## hexagonal Hf4AsN2S in P-6m2, same cell size and shape as Hf4AuN2S
r²SCAN results
phonon contribution to the basal-plane electrical resistivity at 300 K: 42.47 μΩ·cm
phonon-limited resistivity along the c axis at 300 K: 50.63 μΩ·cm
electron-phonon mass enhancement parameter λ: 0.777
electron mean free path (EMFP) at 300 K: 3.626 nm

## sphalerite ZnSe, uniaxial strain ∥ [110]: -0.5%
r²SCAN results
calculated Eg: 1.9 eV
experiment: unstrained ZnSe (cubic, F-43m): band gap 2.8 eV

## orthorhombic BaMgSeS in Pmm2
PBEsol results
ΔEf: -1.7 eV per atom

## Sc2InGaN4 in P2/m, +1.6% biaxial strain in the (001) plane
r²SCAN results
cell volume per atom: 12 Å³/atom

## tetragonal MgY2 in P4/mmm
r²SCAN+SOC results
cell volume per atom: 30 Å³/atom

## orthorhombic ZnCdSe2 in Pmc21
r²SCAN results
calculated lowest direct band-gap energy E_dir: 1.361 eV
experiment: ZnCdSe2 (alloy, F-43m): band gap 2.1 eV (experimental value quoted from Adachi's 2009 compilation)

## tetragonal CsInS2 in I-4m2
r²SCAN results
theoretical density: 4.368 g/cm³
mean nearest-neighbour (NN) spacing: 2.770 Å
cell length a: 3.990 Å
length of lattice vector c: 14.90 Å
⟨dNN⟩ (Cs site, 8-fold coordination): 3.592 Å

## TiP-type ZrAs, strained +5.4% in shear between [11-20] and [0001]
SCAN+rVV10 results
calculated Eg: 0.0 eV
experiment: unstrained ZrAs (P63/mmc): band gap 0 eV (metallic, no gap)

## monoclinic HfSnSe4 in P2/m
r²SCAN+D3(BJ) results
⟨dNN⟩ (Sn site, 6-fold coordination): 2.714 Å

## monoclinic Y6C3Se2S in C2/m
HSE06 results
calculated Eg: 0.4 eV

## Ta2Si in I4/mcm, -1.2% uniaxial strain along [100]
r²SCAN results
calculated Eg: 0.0 eV
experiment: unstrained Ta2Si (I4/mcm): band gap 0 eV (metallic, no gap)

## monoclinic Zn5NiO6 in C2/m, strained +4.5% in shear between [100] and [010]
HSE06 results
calculated Eg: 2.6 eV